DFT results

- Sc4SbBi3 (P2/c): r2SCAN+SOC volume 26.6 Å3/atom
- fergusonite LaNbO4 (C2/c), Ir substituting for Nb, 1 in 4: DD-RSH-CAM calculated largest energy gap near the Fermi level 2.960 eV, calculated highest occupied to lowest unoccupied eigenvalue gap 2.960 eV, net μ_spin per cell 2 μB, largest atomic spin magnetic moment 1.249 μB; vs experimental value: LaNbO4 (C2/c): optical gap = 4.35 eV (from a fit that allows for excitons, at an unstated temperature, by diffuse reflectance, on a powder)
- (0 1 0) ordered Ga0.5Al0.5As0.5Sb0.5 surface (Pmc2_1), 7.2-Å-thick slab: HSE06 ionization potential (IP) 5.00 eV
- (1 0 1) RuCu2Al3 surface (P4/mmm), 14.2-Å-thick slab: r²SCAN surface energy γ 2.06 J m⁻²
- HfTiInN (P-3m1): PBEsol formation energy -1.16 eV/atom
- ordered CdS0.75Te0.25 (Cm), Cl substitutional on Te, site fraction 1/4: SevenNet-l3i5 (machine-learned potential) substitutional energy -0.87 eV
- VCuAl (P4/nmm): PBEsol (remark: without LO-TO splitting) highest Γ-point phonon frequency 327 cm-1
- CsHIF7 (P-1): PBEsol volume 17.1 Å3/atom; vs experimental value: volume = 16.32 Å³/atom (120 K, diffraction)
- RhNi3 (P63/mmc), (0001) surface, 8.2 Å film: r²SCAN net magnetization 0.90 μB/atom
- Al4CS4 (Cmc2_1): AM05 (remark: doubtful: it includes the strain energy of another functional's geometry) formation energy -0.74 eV/atom
- Zr2Zn3 (P4/mbm): r²SCAN lattice constant a 6.516 Å, c-axis lattice parameter 4.186 Å, crystal density 7.074 g/cm³, avg. NN distance rNN 2.598 Å, shortest interatomic distance 2.461 Å
- Ba2SrCl6 (Immm): HSE06 calculated bandgap energy 6.70 eV
- (11-20) Hf2C surface (R-3m), 4.9-Å-thick slab: r²SCAN (remark: doubtful: the average over energy may be far from the value at the Fermi level itself, and can even change the other way) N(E) within ~0.2 eV of EF 0.804 states/eV per atom
- (1 1 0) Y3Cu4Zn2 surface (C2/m), 11.6-Å-thick slab: HSE06 (remark: doubtful: it includes the strain energy of another functional's geometry) surface energy γ 1.24 J m⁻²
- rhombohedral perovskite LaCuO3, Y substitutional on La, site fraction 1/8: optB88-vdW (remark: doubtful: it includes the strain energy of another functional's geometry) substitutional energy 0.22 eV
- ordered W0.5Mo0.5S0.5Se1.5 (Pm), freestanding sheet, 1-layer-thick film: r²SCAN (remark: doubtful: it includes the strain energy of another functional's geometry) formation energy -0.75 eV/atom
- W2MoVO8, (010)-cut slab, ~10 Å thick, indexed on the ordered crystal's axes: HSE06 (remark: doubtful) net magnetization 0.14 μB/atom
- IrAl3 (P6_3/mmc), Pb substitutional on Al (3-fold site), Pb doping level: 4.17%: r²SCAN N(E) within ~0.4 eV of EF 0.157 states/eV per atom
- HfTiSnSe5S (Cm): rev-vdW-DF2 N(E) within ~0.4 eV of EF 0.258 states/eV per atom, formation energy referenced to the Cm phases of HfTiSnS6 and HfTiSnSe6 -4.812 meV/atom
- TiS3 (Cmcm), freestanding sheet, 3-layer: vdW-DF-cx ionization potential (IP) 5.35 eV
- FeAs2O (Pmc2_1), neutral O interstitial, 32-atom supercell, referenced to the pure elements: HSE06 (remark: doubtful: it includes the strain energy of another functional's geometry) formation enthalpy -1.71 eV
- Ni9Ga3B2C (P-3m1): HSE06 volume 10.7 Å3/atom
- ZrMn6Sn6 (P6/mmm), Cd substitutional on Sn (site 2 of 3), site fraction 1/18: r²SCAN (remark: doubtful) substitutional energy 0.19 eV
- NbWS2Se2 (Cm), neutral missing S atom (site 4 of 4), 24-atom host supercell: HISS N(E) within ~0.4 eV of EF 0.342 states/eV per atom
- ordered In3Te1.5Se0.5S2 (P1): PET-OMat-S (machine-learned potential) K0 36 GPa
- ordered In0.375Ga0.625P0.25As0.75 (P1), Zn substitutional on In (site 3 of 3), site fraction 1/6: r²SCAN substitutional energy 0.43 eV
- Co3PdNi2 (P4/mmm): LDA N(E) within ~0.2 eV of EF 1.289 states/eV per atom, near-EF spin polarization -75.46 %, largest atomic spin magnetic moment 1.689 μB
- ScNiC2, (100)-cut slab, approximately 8 Å thick: r²SCAN N(E) within ~0.2 eV of EF 0.451 states/eV per atom
- Yb2O2S (P-3m1): M11 onset of the high-absorption region (α ≥ 10/μm) 10.11 eV, reflectance (589 nm) 9.189 %, refractive index at 589 nm 1.870, optical constant k at λ = 589 nm 0.000, refractive index at 193 nm 2.031, optical constant k at λ = 193 nm 0.000
- Ca2Al2O5 (Ima2), Co substituting for Ca, 1 in 8: PBEsol+U net μ_spin per cell 3 μB, largest atomic spin magnetic moment 2.732 μB
- CoNb3S6 (P6_322), Sn substitutional on Nb (site 1 of 2), site fraction 1/12: PBEsol substitutional energy 4.86 eV
- Pt8ZnCd5Al2 (Amm2): r²SCAN volume 16.0 Å3/atom